Simulation summary

Formula; Space group; Theory; Mean atomic volume [A^3/atom]; experiment
matlockite-type BaClF; P4/nmm; rev-vdW-DF2; 23.1; volume 23.25 Å³/atom (diffraction)
LiAlSe2 (lithium aluminum diselenide); I-42d; r2SCAN+rVV10; 22.9; -
SrRhBe; P4/nmm; vdW-DF3-opt2; 23.7; -
Sn6SiO8; F-43m; r2SCANh; 18.5; Sn6SiO8 (P63mc): volume 18.77 Å³/atom (diffraction)
Sc3MgCu4; R-3m; r2SCAN; 16.5; -
LiAuBi; F-43m; r2SCAN; 23.2; -
MgTi3O; Cmcm; r2SCAN; 14.8; -
Ba4Ga3Si; Pmm2; optB86b-vdW; 33.4; -
Ti2Zn3Al3; Pmmm; r2SCAN+rVV10; 14.8; -
La2TcFeSi2; P-4m2; r2SCAN; 21.2; -
Zr2Ni; I4/mmm; r2SCAN; 18.5; Zr2Ni (I4/mcm): volume 18.47 Å³/atom (diffraction)
Mn4Fe3Al; R-3m; r2SCAN; 12.7; -
calcium ferrite-type magnesium aluminium oxide; -; r2SCAN; 8.6; MgAl2O4 (Fd-3m): volume 9.87 Å³/atom (diffraction)
Ti2SiAsTe2; P-4m2; r2SCAN+rVV10; 21.0; -
Cr3SiB4; Pmmm; r2SCAN; 8.3; -
MgZn7Te8; F-43m; r2SCAN+rVV10; 28.8; -